[HSEsol] Ti2NbGe2 (P4/mbm): calculated band gap = 0.00 eV
[r2SCAN+rVV10+SOC] TaNbIn (100) surface (I4mm), 8.7 Å thick: calculated band gap = 0.00 eV
[HISS] Pb2CdS2Se (P1): calculated band gap = 1.70 eV
[DFT-HSE06] IrBiSb (P21/c), (100) surface, 12.2 Å film: calculated band gap = 0.00 eV
[DD-RSH-CAM] ordered AgInS0.5Se1.5 (C2): calculated band gap = 1.41 eV
[r2SCAN+D3(BJ)] As4O2SeS3 (Cm): calculated band gap = 1.39 eV
[r2SCAN+D3(BJ)-ATM] Y3Cu2Al (P4/mmm): calculated band gap = 0.00 eV
[DFT-HSE06] ZrInTe (100) surface (I4/mmm), 4.0 Å thick: calculated band gap = 0.00 eV
[DFT-HSE06] VWAsP (Pmn2_1): calculated band gap = 0.00 eV
[DFT-r2SCAN] Sc2PdCu2, slab cut parallel to the (110) plane, around 12 Å in thickness, indices relative to the ordered structure's axes, outermost Cu exchanged for Ag: calculated band gap = 0.00 eV
[DFT-HSE06] Au2Al (Fm-3m), (110) surface, 17.0 Å film: calculated band gap = 0.00 eV; vs expt.: bulk Au2Al (phase not stated): band gap 0 eV (metallic, no gap)
[HISS+SOC] Li3TaO4 (C2/m), (010) surface, 7.6 Å film: calculated band gap = 4.27 eV; vs expt.: bulk Li3TaO4 (alloy, Fm-3m): band gap 4.65 eV
[HSE06+D3(BJ)] AgSO3 (C2/m): calculated band gap = 0.00 eV
[DFT-HSE06] indium bismuthide (010) surface (Pmmn), 16.9 Å thick: calculated band gap = 0.00 eV
[evGW0@r2SCAN] ordered Mo0.75W0.25SeS (Cm): calculated band gap = 1.34 eV
[DFT-HSE06] CsTiTe2 (001) surface (C2/c), 8.8 Å thick: calculated band gap = 1.47 eV
[DFT-r2SCAN] V4Ni5 (I4/mmm): calculated band gap = 0.00 eV
[r2SCAN+SOC] Ti3Rh2Pt2 (C2/m): calculated band gap = 0.00 eV
[DFT-HSE06] MnPt7Ge2 (100) surface (I4/mmm), 7.9 Å thick: calculated band gap = 0.00 eV
[DFT-HSE06] K2PdHg2Cl8 (C2/m): calculated band gap = 3.46 eV
[r2SCAN+D3(BJ)-ATM] PdGaAl (I4mm): calculated band gap = 0.00 eV
[DFT (LDA)] Lu4C3 (I-43d): calculated band gap = 0.52 eV
[DFT (LDA)] Sr3Rh4Zn2, (001) film, about 8 Å thick (on the ordered crystal's own axes): calculated band gap = 0.00 eV
[DFT (LDA)] Mg2RuIn (P6_3/mmc): calculated band gap = 0.00 eV
[DFT-HSE06] RhPt2Zn (100) surface (I4/mmm), 3.8 Å thick: calculated band gap = 0.00 eV
[DFT-HSE06] Ba2CuO3 (100) surface (Immm), 9.4 Å thick: calculated band gap = 0.00 eV
[DFT-HSE06] Co3Ag2Cu2 (100) surface (I4mm), 5.3 Å thick: calculated band gap = 0.00 eV
[PBE0] Cd3BeS2Te2 (Pm): calculated band gap = 1.93 eV
[DFT-HSE06] ordered Na0.75Li0.25BC (P-6m2): calculated band gap = 0.55 eV
[DFT-r2SCAN] ilmenite-type sodium manganese trichloride: calculated band gap = 3.47 eV
[DFT-HSE06] ZnIr2Sn2 (P-3m1): calculated band gap = 0.00 eV
[DFT-HSE06] LaFe (11-20) surface (R-3m), 7.9 Å thick: calculated band gap = 0.00 eV